First-principles data

When antiperovskite Mn3ZnN (Pm-3m) is calculated with DFT-r2SCAN, the volume is 12 Å³ per atom. Measurements on it find a volume of 11.88 Å³/atom (diffraction).
When δ-TiH2 (Fm-3m) is calculated with DFT-r2SCAN, the volumetric mass density is 3.85 g/cc, the E_compound − E_competing phases is -60 meV/atom and the DOS(EF) is 0.48 per eV per atom. Experimentally, TiH2 (Fm-3m) has a density of 3.752 g/cm³ (fcc).
When TiVO2 (R-3m) is calculated with DFT-r2SCAN, the modulus of rigidity (G) is 85 GPa and the modulus of elasticity is 224 GPa.
When Yb4Sb2O (I4/mmm) is calculated with DFT-r2SCAN, the modulus of rigidity (G) is 38.9 GPa and the modulus of elasticity is 96 GPa.
We ran r2SCAN+rVV10 on PbBi2O4Br2 (C2/c) and found that its volumetric mass density is 8.34 g/cc, its E_compound − E_competing phases is 121 meV/atom and its cohesive energy is 3.59 eV per atom.
We ran DFT-r2SCAN on Y2BeB3 (P6/mmm) and found that its ΔHf is -0.4 eV per atom.
When Gd2CrS4 (I-42d) is calculated with DFT-PBE, the volume is 25 Å³ per atom.
When RbNaTe (P4/nmm) is calculated with DFT-PBE, the volume is 38 Å³ per atom.
When Li3BeF5 (P-421m) is calculated with DFT-r2SCAN, the volume is 9 Å³ per atom.
We ran DFT-PBE on CeCo2Ge2 (I4/mmm) and found that its modulus of rigidity (G) is 53 GPa and its modulus of elasticity is 138 GPa.
We ran DFT-PBE on Eu2AsBr (R-3m) and found that its volume is 31 Å³ per atom.
We ran DFT-r2SCAN on Na4ReN3 (Cc) and found that its volumetric mass density is 4.07 g/cc, its E_compound − E_competing phases is -16 meV/atom and its cohesive energy is 3.70 eV per atom.